Computed values

Co5Fe6V (Cmmm), under +4.5% shear between [100] and [010] by WC (remark: doubtful) => net moment 1.93 μB per atom
Sn4S5Se3 (P3m1), (0001) in-plane biaxial strain of +1.6% by PBEsol+D3(BJ) => calculated smallest direct gap 0.874 eV [measured: unstrained SnS1.25Se0.75 (alloy, P-3m1): optical gap 1.71 eV (300 K, piezoreflectance)]
HgZnSSe (R3m) by SevenNet-l3i5+D3(BJ) (machine-learned potential) => energy of formation -0.43 eV per atom
ScAl3O6 (R-3) by MACE-MPA-0+D3(BJ) (machine-learned potential) => energy of formation -3.31 eV per atom
B2 CoHf by DFT (PBEsol) (remark: doubtful) => spin polarisation near the Fermi level -9.62 %
Al2O3 (R3m), at 7.5 GPa by PET-OMAD-S (machine-learned potential) => volume 8.8 Å³ per atom [measured: Al2O3 (R-3c) at ambient pressure: volume 8.47 Å³/atom (diffraction)]
CaCeFe2O6 (R32), at 2 GPa by DFT (PBEsol) => volume 10.5 Å³ per atom
Mg3H4O5 (P-3m1), +1% [1-100] uniaxial strain by rev-vdW-DF2 => volume 8.4 Å³ per atom
Fe2CaAs2O8 (P1) by PBE+U => volume 14.9 Å³ per atom
tetragonal SrZrO3 (I4/mcm) by PBE0@PBE => calculated smallest direct gap 6.288 eV
KCaZrBiO6 (F-43m) by DFT (r2SCAN) (remark: doubtful) => hole mass (harmonic mean over directions) 1.407 m_e
Mg2In2O5 (P63/mmc), +2% biaxial strain in the (11-20) plane by DFT (PBE) => volume 13.7 Å³ per atom
LiAgFeTe2 (C2/m), at 1.5 GPa by DFT (LDA) (remark: not the ground state) => calculated band gap 0.00 eV
InY3N4 (Pm-3m), constrained to the Sc3InN4 lattice by hybrid DFT (HSE06) => calculated band gap 1.17 eV
CuPt-ordered In2PAs by DFT (r2SCAN) => calculated smallest direct gap 0.528 eV
GaBNP (P3m1) by DFT (PBE) => calculated smallest direct gap 0.418 eV
NbCrS4 (Cmmm) by DFT (PBE) (remark: doubtful: differences from other cells or methods may come from unequal k-meshes, smearings or other settings) => largest spin moment on one atom 2.107 μB
GaInScN3 (P-3m1), constrained to the ScInAlN3 lattice by DFT (PBE) (remark: doubtful) => mean electronic relative permittivity 9.619, long-wavelength refractive index (mean over directions) 3.101
HfGeSi2O8 (C2) by DFT (PBEsol) (remark: doubtful) => lattice constant a 7.427 Å, lattice constant b 7.392 Å, lattice constant c 7.346 Å, mean distance from the Hf site to its 4 nearest neighbours 1.943 Å
TiSiO4 (P-42_1m) by rigid-ion Morse (force field) => bulk modulus 259 GPa
cubic LaAlO3 (Pm-3m), -1.5% uniaxial strain along [111] by PBEsol+D3(BJ) => calculated smallest direct gap 3.267 eV [measured: unstrained LaAlO3 (perovskite, R-3c): band gap 5.6 eV]
NiPtCoFe (Pmmm), at 6 GPa by MACE-MPA-0 (machine-learned potential) => volume 12.3 Å³ per atom
SnSi7 (P-43m), constrained to the Si7Ge lattice by GFN1-xTB (tight binding) => longitudinal speed of sound in a polycrystal 7.170 km/s, transverse speed of sound in a polycrystal 3.608 km/s, elastic Debye temperature 428.1 K
SnHfS4 (P3m1), under +2.25% shear between [1-100] and [11-20] by rev-vdW-DF2 => energy relative to the unstrained cell 1.836 meV/atom, shear stress 1.157 GPa
ZnBaOSe (Pm), (001) in-plane biaxial strain of +3% by DFT (PBE) => mean electron mass 0.38 electron masses
Co3Ta (P3m1), at 5 GPa by EAM (force field) => volume 12.3 Å³ per atom [measured: Co3Ta (Pm-3m) at ambient pressure: volume 12.36 Å³/atom (diffraction)]
LiRbF2 (C2/c), +2.4% [100] uniaxial strain by PBE+D3(BJ) => mean electron mass 0.54 electron masses
AlGa2InS6 (R3) by DFT (PBE) => hole mass (harmonic mean over directions) 0.657 m_e
Mg5S4Se (I-4m2) by PET-OMat-S (machine-learned potential) => volume 23.8 Å³ per atom
GeSb2Se4 (I-4m2) by DFT (r2SCAN) => volume 26.1 Å³ per atom
Al2InSc2N5 (Immm), -1.5% [100] uniaxial strain by DFT (r2SCAN) => volume 10.5 Å³ per atom
Li2TaNbO6 (R3), +1.6% uniaxial strain along [11-20] by HSE06@PBE => calculated smallest direct gap 5.441 eV